First-principles data

| Crystal | Symmetry | Case | Theory | Result | experiment |
|---|---|---|---|---|---|
| La$_2$FeAlO$_6$ | P4/mmm, No. 123 | - | SevenNet-0 (machine-learned potential) | modulus of rigidity (Hill average) 92.01 GPa; Young's modulus E in the Hill approximation 235.3 GPa; elastic tensor component C$_{11}$ 299.1 GPa; elastic tensor component C$_{12}$ 110.0 GPa; elastic tensor component C$_{13}$ 118.3 GPa; elastic tensor component C$_{33}$ 304.9 GPa | - |
| zinc-blende ZnS | F-43m | - | PBE+D3(BJ) | average volume per atom 19 Å³/atom | volume = 20.51 Å³/atom (diffraction) |
| ordered K$_{0.5}$Li$_{0.5}$NbO$_3$ | R3m, No. 160 | R3m order with 40% unlike pairs | DFT-PBE | average volume per atom 17 Å³/atom | - |
| cadmium(II) oxide | F-43m, No. 216 | +2% biaxial strain in the (110) plane | DFT-PBEsol | average volume per atom 17 Å³/atom | unstrained CdO (Fm-3m): volume = 12.95 Å³/atom (diffraction) |
| 2H graphite (carbon) | - | - | rVV10 | E − E(R-3m, form 1) 2.39 meV atom⁻¹ | - |
| Ge$_5$O$_6$ | P2$_1$/c, No. 14 | - | rev-vdW-DF2 | density 4.864 g/cm^3; average nearest-neighbor distance ⟨d$_{NN}$⟩ 1.908 Å; unit-cell parameter a 12.69 Å; cell parameter along the b axis 4.568 Å; c-axis length 5.415 Å; angle β between the conventional lattice vectors a and c 92.62 deg | - |
| ordered Zr$_{0.5}$Ti$_{0.5}$N | P-6m2, No. 187 | - | DFT (LDA) | electronic DOS in a window of about ±0.2 eV centered on the Fermi energy 0.264 states/eV per atom | - |
| Hf3Zr3Ti2O16 | C2 | -1% biaxial strain in the (010) plane | DFT-PBE | strain energy 2.657 meV atom⁻¹; mean in-plane normal stress in the tension-positive convention -3.589 GPa | - |
| tetragonal SnTiO$_3$ | P4mm, No. 99 | - | DFT-PBEsol | elastic Debye temperature θ$_D$ 373.4 K | - |
| YTiO3 | Pm-3m | - | TPSS | electronic DOS in a window of about ±0.2 eV centered on the Fermi energy 0.381 states/eV per atom | - |
| InBP$_2$ | P3m1, No. 156 | - | PBEsol+D3(BJ) | calculated bandgap energy 0.0 eV | - |
| LaYAl$_2$O$_6$ | R32, No. 155 | +2.4% uniaxial strain along [0001], other dimensions held | vdW-DF-cx | conduction-band effective mass 1.30 m₀ | - |